Computed values

| compound | space group | method | C33 [GPa] | C44 [GPa] | Poisson's ratio (Hill) | polycrystalline P-wave velocity [km/s] | transverse sound velocity vt of the polycrystalline aggregate [km/s] | θD from elastic constants [K] | lab value |
|---|---|---|---|---|---|---|---|---|---|
| Ga2BiLaO6 | R3, No. 146 | CAM-B3LYP+SOC | 221.5 | 60.32 | 0.293 | 5.424 | 2.935 | 426.3 | - |
| Al3CuHf3Si2 | P-62m, No. 189 | DFT (PBEsol) | 220.9 | 111.9 | 0.263 | 5.387 | 3.054 | 401.9 | - |
| PbGe2Si5 | P3m1, No. 156 | DFT (PBEsol) | 126.0 | 28.91 | 0.309 | 5.025 | 2.643 | 311.1 | - |
| WC-type niobium nitride | P-6m2, No. 187 | DFT (PBEsol) | 811.3 | 234.6 | 0.224 | 8.787 | 5.238 | 784.9 | NbN (hexagonal epsilon-NbN, P63/mmc): Poisson's ratio 0.272 (ceramic, 300 K, ultrasonic interferometry), longitudinal speed of sound 8.77 km/s (ceramic, 300 K, ultrasonic interferometry), transverse speed of sound 4.91 km/s (ceramic, 300 K, ultrasonic interferometry), Debye temperature 738 K (ceramic, 300 K, from elastic constants, ultrasonic interferometry) |